DFT results

Compound  Space group  System  Method  Remark  Result  measured
fergusonite lanthanum orthoniobate  -  under 12 GPa  PBEsol  -  maximum distance from La to its first-shell neighbors 2.492 Å; volumetric change -7.409 %  -
RuCuAl₄  I422, no. 97  -  PBEsol  -  cell volume per atom 15.1 A^3/atom  -
ScInAl₂N₄  P4mm, no. 99  -  MS2  -  cell volume per atom 10.3 A^3/atom  -
Ga2NP  P3m1  -  PET-OMAD-S (machine-learned potential)  -  bulk elastic modulus 108 GPa  -
C15 HfZn₂  Fd-3m, no. 227  (001) plane strained biaxially by +1.6%  PBEsol  -  crystallographic density D_x 10.65 g/cm³; avg. NN distance r_NN 2.700 Å; shortest bond length from Zn to its first coordination sphere 2.562 Å; maximum distance from Zn to its first-shell neighbors 2.598 Å; perpendicular strain ε_⊥ along the (001) normal -1.229 %  -
tetragonal CsO2  I4/mmm  -  PBEsol  -  cell volume per atom 22.2 A^3/atom  volume = 24.55 Å³/atom (diffraction)
gamma-titanium monoaluminide  -  +3% biaxial strain in (001), no Poisson relaxation  PBEsol  -  DOS within ~0.2 eV of E_F 0.945 states/eV per atom; average Fermi velocity 3.599 10⁵ m/s; direction-averaged Drude plasma frequency 4.684 eV; intraband plasma frequency ω_p (E ∥ ab) 4.844 eV; intraband plasma frequency ω_p (E ∥ c) 4.346 eV; orientationally averaged ρλ figure of merit 9.107 10⁻¹⁶ Ω m²  -
B2 TiRu  -  -  PBEsol  -  intrinsic resistivity at 300 K 5.1 uOhm cm  -
YPd2In  Fm-3m  -  PET-OMAD-S (machine-learned potential)  -  bulk elastic modulus 111 GPa  -
zinc-blende cadmium monosulfide  F-43m, no. 216  (001) plane strained biaxially by -3.6%  revTPSS  -  cell volume per atom 25.2 A^3/atom  unstrained CdS (F-43m): volume = 24.81 Å³/atom (diffraction)
rock-salt strontium monoselenide  Fm-3m, no. 225  uniaxially strained by -1.6% along [110]  PBE  doubtful  effective mass of electrons 0.38 m_e  -
Cs₂SnBr₄Cl₂  I4/mmm, no. 139  -  SCAN  doubtful  reciprocal of the direction-averaged inverse hole effective mass 1.185 m_e  -
α-anhydrous beryllium sulfate  -  (001) plane strained biaxially by -2%  SevenNet-l3i5 (machine-learned potential)  -  cell volume per atom 12.1 A^3/atom  unstrained BeSO4 (I-4): volume = 11.59 Å³/atom (diffraction)
AlB2-type TiB2  P6/mmm  at 4.5 GPa  r²SCAN  -  DOS within ~0.2 eV of E_F 0.127 states/eV per atom; direction-averaged Drude plasma frequency 3.742 eV; intraband plasma frequency ω_p (E ∥ ab) 3.838 eV; intraband plasma frequency ω_p (E ∥ c) 3.544 eV; orientationally averaged ρλ figure of merit 22.50 10⁻¹⁶ Ω m²; resistivity–mean free path product in the basal plane 20.64 10⁻¹⁶ Ω m²  -
In₂GaN₃  P-3m1, no. 164  +3% biaxial strain in (0001), no Poisson relaxation  GFN1-xTB (tight binding)  -  lowest ω_opt(Γ) (< 0 if imaginary) 59.62 cm-1  -
HgBeS2  R3m  -  LDA  -  θ_D from elastic constants 279.5 K  -
zinc-blende AlP  F-43m  -  PBE  -  effective mass of electrons 0.33 m_e  -
AlB2-type ZrB2  P6/mmm  at 10 GPa  PET-OMAD-S (machine-learned potential)  -  bulk elastic modulus 255 GPa  ZrB2 (P6/mmm) at ambient pressure: bulk modulus = 240.1 GPa (single crystal, 300 K, rectangular parallelepiped resonance)
hcp Sc  P63/mmc  -  PBEsol  -  bulk elastic modulus 58 GPa  bulk modulus = 58.4 GPa (hcp, 298 K)
NbMo  Cmme, no. 67  -  r²SCAN  -  crystallographic density D_x 9.373 g/cm³; avg. NN distance r_NN 2.728 Å; a-axis length 3.208 Å; unit-cell parameter b 4.584 Å; c lattice constant 9.101 Å; avg. NN distance at the Nb site (14 neighbors) 3.006 Å  -
B₂NP  P-4m2, no. 115  uniaxially strained by +1% along [001]  PBEsol  -  cell volume per atom 8.7 A^3/atom  -
Al₃PAs₂  P3m1, no. 156  (10-10) plane strained biaxially by -2%  WC  -  reciprocal of the direction-averaged inverse hole effective mass 0.286 m_e  -
α-quartz germanium(IV) oxide  -  -  LDA  -  calculated min. direct gap 3.573 eV  band gap = 6.6 eV (hexagonal, quartz type)
cubic zinc monoselenide  -  -  PBE  -  reciprocal of the direction-averaged inverse hole effective mass 0.218 m_e; Voigt–Reuss–Hill shear modulus 27.20 GPa; E_VRH 70.41 GPa; elastic stiffness constant C11 79.92 GPa; elastic stiffness constant C12 45.65 GPa  hole mass = 0.6 m_e (zincblende), shear modulus = 29.1 GPa, Young's modulus = 67 GPa (zincblende), C11 = 82.6 GPa (cubic), C12 = 48.8 GPa (cubic, 293 K)
B1 lead monosulfide  -  (001) plane strained biaxially by +3.6%  PET-MAD-S 1.6 (machine-learned potential)  -  cell volume per atom 28.4 A^3/atom  unstrained PbS (Fm-3m): volume = 26.15 Å³/atom (diffraction)
Li₈TeO₃  Pm-3m, no. 221  -  PBEsol  -  total (electronic + ionic) dielectric constant 93.6  -
NiAs-type SnCu  -  (0001) plane strained biaxially by +1.2%  PBE  -  DOS within ~0.2 eV of E_F 0.342 states/eV per atom; average Fermi velocity 10.94 10⁵ m/s; strain energy per atom 2.717 meV per atom; mean biaxial stress (tension positive) 1.811 GPa  -
TaW  P4/nmm, no. 129  periodic 2/2 multilayer  PBEsol  -  cell volume per atom 16.5 A^3/atom  -
alpha-aluminum trihydride  -  under 4.5 GPa  PBEsol  -  calculated min. direct gap 2.904 eV  AlH3 (R-3c) at ambient pressure: optical gap = 3.72 eV (powder, UV-vis diffuse reflectance absorption edge)
HfRuN  P3m1, no. 156  -  MACE-MPA-0 (machine-learned potential)  -  bulk elastic modulus 143 GPa  -
NbMo₃  P4/mmm, no. 123  -  PBE  -  cell volume per atom 16.3 A^3/atom  -
cristobalite-type BAsO4  I-4  at 5 GPa  PET-OMat-S (machine-learned potential)  -  cell volume per atom 11.1 A^3/atom  BAsO4 (I-4) at ambient pressure: volume = 11.26 Å³/atom (diffraction)